At the AM05 level, GaTaHfC (space group P$\bar{3}$m1) shows a formation energy of -0.70 eV/atom. At the r2SCAN level, Zn$_3$CdSeTe$_3$ (space group R3m) (2 GPa) shows a lowest ω$_{opt}$(Γ) (< 0 if imaginary) of 28.87 cm⁻¹, an average high-frequency dielectric constant of 7.450 and an orientationally averaged refractive index in the long-wavelength limit of 2.729. According to HISS, MoTiSi (space group P4/nmm) has an electronic density of states near the Fermi level (within about 0.2 eV) of 0.462 states/eV per atom. At the PBEsol level, NiZr$_2$P (space group Amm2) shows an electronic density of states near the Fermi level (within about 0.2 eV) of 0.778 states/eV per atom, a mean Fermi speed of 2.711 10⁵ m/s, a Hill-averaged shear modulus G$_H$ of 86.04 GPa, a Young's modulus (Voigt–Reuss–Hill average) of 219.9 GPa, a Drude plasma energy ħω_p averaged over directions of 3.083 eV and a (ρλ)_avg over directions of 15.86 10⁻¹⁶ Ω m². According to r²SCAN+D3(BJ)-ATM, ZnCdBe$_2$O$_4$ (space group P3m1) (remark: doubtful) has an average high-frequency dielectric constant of 4.387 and an orientationally averaged refractive index in the long-wavelength limit of 2.095. At the r2SCAN level, Cu$_4$AgTi (space group F$\bar{4}$3m) (remark: without LO-TO splitting) shows a highest-frequency Γ mode without LO–TO splitting of 357 cm⁻¹. At the MACE-MPA-0 (machine-learned potential) level, SnCd$_3$Se$_4$ (space group I$\bar{4}$2m) (+1% strain applied along the [100] axis) shows a volume of 32.6 Å³/atom. At the HSE06 level, InPd$_2$Ta (space group P4/mmm) shows a volume of 16.7 Å³/atom. According to PET-OMAD-S (machine-learned potential), ZnMg$_4$O$_5$ (space group R$\bar{3}$m) (-1.6% (0001) biaxial strain) has an orientation-averaged phonon thermal conductivity at 300 K of 14.96 W m-1 K-1, a lattice thermal conductivity perpendicular to the c axis at 300 K of 18.42 W m-1 K-1, a c-axis component of the lattice thermal conductivity tensor at 300 K of 8.030 W m-1 K-1 and a mean phonon thermal conductivity κ$_{ph}$ at 300 K, excluding phonon-isotope scattering of 15.93 W m-1 K-1. According to PBEsol, SrCa5S6 (space group C2/m) has a lowest ω$_{opt}$(Γ) (< 0 if imaginary) of 124.5 cm⁻¹, an average high-frequency dielectric constant of 5.148, an orientation-averaged phonon thermal conductivity at 300 K of 9.549 W m-1 K-1, a mean phonon thermal conductivity κ$_{ph}$ at 300 K, excluding phonon-isotope scattering of 9.802 W m-1 K-1 and an orientationally averaged refractive index in the long-wavelength limit of 2.269. According to MACE-MPA-0 (machine-learned potential), TlSr$_2$IO$_6$ (space group R3) has a volume of 17.9 Å³/atom. At the CHGNet 0.3.0 (machine-learned potential) level, Ag$_2$Cs$_3$Cl$_2$Br$_3$ (space group I4/mmm) (-1% strain applied along the [110] axis) shows an E$_{strained}$ − E$_{unstrained}$ of 0.256 meV per atom and a σ$_{uniaxial}$ (tensile > 0) of -0.208 GPa. According to PET-OMAD-S (machine-learned potential), Hf2N2S (space group P63/mmc) has an elastic stiffness coefficient c$_{44}$ of 77.18 GPa, a ν (Hill average) of 0.310, a longitudinal wave velocity of the polycrystalline aggregate of 5.263 km s⁻¹, an isotropic aggregate V$_S$ of 2.760 km s⁻¹ and an elastic Debye temperature θ$_D$ of 382.3 K. At the PET-OMAD-S (machine-learned potential) level, AlNiRuTi (space group F$\bar{4}$3m) (remark: without LO-TO splitting) shows a highest-frequency Γ mode without LO–TO splitting of 324 cm⁻¹. At the DD-PBE0 level, KNaZn2Sb2 (space group P-3m1) shows a theoretical bandgap energy of 1.01 eV. At the PBEsol level, In$_2$PSb (space group C2/m) shows an electronic density of states near the Fermi level (within about 0.4 eV) of 0.447 states/eV per atom. According to r²SCAN-L, Al$_2$FeMn (space group P4/mmm) has an electronic density of states near the Fermi level (within about 0.2 eV) of 0.655 states/eV per atom, a mean Fermi speed of 2.860 10⁵ m/s, a spin polarization near the Fermi level of -58.94 % and a maximum spin magnetic moment on a single atom of 2.344 μ_B. At the LDA level, MoHf$_3$C$_4$ (space group Pmmm) shows an electronic density of states near the Fermi level (within about 0.2 eV) of 0.379 states/eV per atom. At the PBEsol level, LiIrSe2 (space group R-3m) shows a m$_e$* of 0.32 m_e. According to r2SCAN, Heusler SnPd$_2$Hf (space group Fm$\bar{3}$m) (-1.6% (001) biaxial strain) has an electronic density of states near the Fermi level (within about 0.2 eV) of 0.370 states/eV per atom, a mean Fermi speed of 5.453 10⁵ m/s, an E$_{strained}$ − E$_{unstrained}$ of -0.906 meV per atom and an average in-plane stress (tensile positive) of 0.419 GPa. According to HSE06, Ru$_5$Ti (space group Cmmm) (remark: without LO-TO splitting) has a highest-frequency Γ mode without LO–TO splitting of 257 cm⁻¹. According to PBEsol0, cubic TiS$_2$ (-1.5% (110) biaxial strain) has an E$_{strained}$ − E$_{unstrained}$ of 3.937 meV per atom and an average in-plane stress (tensile positive) of -2.161 GPa. At the optPBE-vdW level, ZnCdS$_2$ (space group P$\bar{4}$m2) (1 GPa) shows a volume of 22.9 Å³/atom. At the HSE06 level, TaLi$_2$CsS$_4$ (space group I$\bar{4}$2m) shows a density of 3.573 g/cc, a mean nearest-neighbour distance of 2.502 angstrom, an a of 6.859 angstrom, a c-axis length of 9.008 angstrom and an avg. distance from Li to its 4 NNs of 2.651 angstrom. At the HSE12s level, Ca$_4$As$_2$ClBr (space group P2/m) shows a theoretical direct gap E$_g$,dir of 2.116 eV and a reciprocal of the direction-averaged inverse hole effective mass of 0.605 m_e. At the r2SCAN level, Pd$_2$CaGe$_2$ (space group I4/mmm) shows a formation energy of -0.73 eV/atom. At the PBEsol level, InCuSiSe$_4$ (space group I$\bar{4}$) (remark: doubtful) shows an average high-frequency dielectric constant of 9.035, an orientation-averaged phonon thermal conductivity at 300 K of 4.386 W m-1 K-1, a lattice thermal conductivity perpendicular to the c axis at 300 K of 3.883 W m-1 K-1, a c-axis component of the lattice thermal conductivity tensor at 300 K of 5.392 W m-1 K-1, a mean phonon thermal conductivity κ$_{ph}$ at 300 K, excluding phonon-isotope scattering of 4.439 W m-1 K-1 and an orientationally averaged refractive index in the long-wavelength limit of 3.006. At the PBEsol level, Zn$_3$CdO$_4$ (space group P$\bar{4}$m2) (-0.5% strain applied along the [001] axis) shows a lowest ω$_{opt}$(Γ) (< 0 if imaginary) of 63.53 cm⁻¹. According to r²SCAN+D3(BJ)-ATM, Rb3TlCl4 (space group I4/mmm) has a formation energy of -2.01 eV/atom. According to PET-MAD-S 1.6 (machine-learned potential), cubic Hf$_3$N$_4$ has a volume of 10.8 Å³/atom. Experimentally, it has a volume of 10.75 Å³/atom (diffraction). At the PBEsol level, Rh$_3$Cu (space group I4/mmm) (keeping the IrRh$_3$ lattice) shows an ab-plane ρ × λ of 5.283 10⁻¹⁶ Ω m² and a ρλ along the c-axis of 10.74 10⁻¹⁶ Ω m². At the r2SCAN level, NaICl$_2$ (space group C2/c) shows a density of 3.002 g/cc, a mean nearest-neighbour distance of 2.630 angstrom, an a of 14.75 angstrom, a cell parameter along the b axis of 4.200 angstrom, a c-axis length of 8.066 angstrom and a β (conventional cell) of 102.1 deg.